Calculated properties

1. Ag2GeHgTe4 (I-4): HSE06 calculated least direct gap 0.55 eV, calculated band gap with spin-orbit coupling 0.28 eV
2. K2Te2Zn (Ibam): HSE06 calculated least direct gap 3.09 eV; vs lab value: band gap = 3.0 eV (powder, optical)
3. La2O24P4SSeTa2 (P1): HSE06 calculated least direct gap 4.71 eV, calculated band gap with spin-orbit coupling 4.68 eV, density 3.83 g/cm³, energy above competing phases 59 meV/atom
4. wurtzite TeZn (P6_3mc): HSE06 calculated least direct gap 2.33 eV; vs lab value: TeZn (P63mc): band gap = 2.3 eV (nanostructure, micro-photoluminescence of single nanowires at room temperature)
5. O4Sb4Se3 (Amm2): HSE06 calculated least direct gap 1.21 eV
6. elpasolite Cl6Cs2NaY: HSE06 calculated least direct gap 6.51 eV
7. ordered In0.75Al0.25As (P-43m): HSE06 calculated least direct gap 1.03 eV, calculated band gap with spin-orbit coupling 0.91 eV
8. Na2InAlTe4 (I-4): r2SCAN+rVV10 calculated least direct gap 2.19 eV
9. O7Pt2Tl2 pyrochlore: HSE06 calculated least direct gap 2.00 eV
10. B3Na (P4/mbm): HSE06 calculated least direct gap 1.62 eV, density 2.33 g/cm³, energy above competing phases -15 meV/atom
11. Gd2S3-type O3Sc2 (Pnma): HSE06 calculated least direct gap 3.97 eV; vs lab value: O3Sc2 (bixbyite, Ia-3): band gap = 6.3 eV
12. ordered Cd0.8Zn0.2S (R3m): HSE06 calculated least direct gap 2.20 eV
13. AlAs, without spin polarization: r2SCAN+rVV10 calculated least direct gap 2.66 eV; vs lab value: AlAs (zincblende, F-43m): smallest direct gap = 3.03 eV (300 K, excitonic gap, high impurity content, photoluminescence)
14. ZnN2H4Te (P21): HSE06 calculated least direct gap 3.34 eV
15. Au2P4Sr (Fddd): HSE06 calculated least direct gap 0.91 eV, calculated band gap with spin-orbit coupling 0.45 eV
16. CdCl3K (Pnma): HSE06 calculated least direct gap 5.20 eV, calculated band gap with spin-orbit coupling 5.03 eV